First-principles data

Task: estimate the DFT (LDA) result for tetragonal Be12V (I4/mmm).
Answer: calculated band gap 0.0 eV
In experiments on it, the band gap is 0 eV (a metal, no gap).

Q: What does DFT-HSE06 give for tetragonal RbCd2Zn2As3 (P-4m2)?
A: The calculated band gap is 1.0 eV.

Task: estimate the DFT-HSE06 result for Sc3HfN4 (Cmmm) (-3% uniaxial strain along [001], other dimensions held).
Answer: calculated band gap 0.0 eV

Q: What does DFT-HSE06 give for cubic manganese(II) hydride (Fm-3m)?
A: The calculated band gap is 0.0 eV.

Q: What does DFT-PBEsol give for Ta2MoO8 (Cmm2)?
A: The calculated band gap is 1.3 eV.

Task: estimate the DFT-HSE06 result for orthorhombic IrCuC4 (Cmmm) (lattice fixed to that of IrCuO4).
Answer: calculated band gap 0.0 eV

Task: estimate the DFT-r2SCAN result for monoclinic Ge3Si4C3 (Cm) (P = 16 GPa).
Answer: calculated band gap 0.0 eV

Task: estimate the WC result for ZnCN2 (P63/mmc).
Answer: calculated band gap 1.7 eV
Measurements on ZnCN2 (I-42d) find a band gap of 4.32 eV (indirect gap).

Q: What does DFT (LDA) give for triclinic Cu2HgSiS2TeSe (P1)?
A: The calculated band gap is 0.2 eV.

Task: estimate the rev-vdW-DF2 result for TaAs (P-62m).
Answer: calculated band gap 0.0 eV

Q: What does DFT-HSE06 give for tetragonal Pb2CdSSe2 (I4mm)?
A: The calculated band gap is 0.5 eV.

Q: What does DFT-PBEsol give for monoclinic SnGe2SeTe2 (Cm)?
A: The calculated band gap is 0.2 eV.

Q: What does DFT-r2SCAN give for tetragonal ordered Sc0.25In0.5Al0.25N (P4/mmm)?
A: The calculated band gap is 1.3 eV.

Q: What does DFT-HSE06 give for triclinic silicon(IV) oxide (P1) (ε = +2% along [100], all other strain components zero)?
A: The calculated band gap is 7.5 eV.
When unstrained SiO2 (amorphous) is measured, the band gap is 8.9 eV (approximate).

Q: What does HSE06+D3(BJ) give for Mo2Re2S5TeSe2 (Pm) (+0.5% uniaxial strain along [100])?
A: The calculated band gap is 0.0 eV.

Q: What does evGW0@r2SCAN give for monoclinic Ti3Si2GeN8 (Cm) (P = 10 GPa)?
A: The calculated band gap is 2.1 eV.

Q: What does CAM-B3LYP give for monoclinic ordered Na2Al0.5Ga0.5F5 (C2/m) ([100]–[010] shear strain: +3.6%)?
A: The calculated band gap is 11.3 eV.

Q: What does evGW@r2SCAN give for monoclinic CdZrSi2O7 (C2)?
A: The calculated band gap is 6.7 eV.

Q: What does DD-PBE0 give for rhombohedral magnesium hexafluorostannate (R-3)?
A: The calculated band gap is 11.6 eV.

Task: estimate the DFT-HSE06 result for orthorhombic iridium monoboride (Cmcm).
Answer: calculated band gap 0.0 eV

Q: What does DFT-HSE06 give for orthorhombic Cu2ZnSiTe4 (Ama2)?
A: The calculated band gap is 1.1 eV.
In the lab, Cu2ZnSiTe4 (stannite, I-42m) shows a band gap of 1.47 eV (300 K, direct).

Task: estimate the r2SCAN0 result for tetragonal Li2InBS4 (I-4).
Answer: calculated band gap 5.1 eV

Task: estimate the DFT-HSE06 result for orthorhombic PbGe2Si5 (Pmm2).
Answer: calculated band gap 0.5 eV

Q: What does optB88-vdW give for triclinic C48H26N20 (P-1) (remark: doubtful: the gap is so narrow that the bands may be crossed or inverted)?
A: The calculated band gap is 0.1 eV.

Q: What does rev-vdW-DF2 give for monoclinic ordered Ge1.25Si1.75C (Pm) (P = 20 GPa)?
A: The calculated band gap is 0.0 eV.

Q: What does DFT-HSE06 give for monoclinic SrMg4O5 (C2/m)?
A: The calculated band gap is 5.1 eV.

Q: What does DFT-PBEsol give for WVSi4C6 (P3m1)?
A: The calculated band gap is 0.0 eV.

Q: What does DFT-HSE06 give for AlTaN2O (P4mm) (at 10 GPa)?
A: The calculated band gap is 2.2 eV.

Q: What does DFT-HSE06 give for Cr3NbZr2N6 (P3m1) (on the lattice of Cr3NbTi2N6)?
A: The calculated band gap is 0.0 eV.

Q: What does DFT-PBEsol give for trigonal KAgPtF6 (P312) (ε_biax = +2% in the (0001) plane, all other strains zero)?
A: The calculated band gap is 2.1 eV.

Task: estimate the PBE0 result for tetragonal LiCd2GaSe4 (I-42m).
Answer: calculated band gap 2.9 eV

Task: estimate the MS1 result for monoclinic Ti2V2Si2C (Cm) (P = 9 GPa).
Answer: calculated band gap 0.0 eV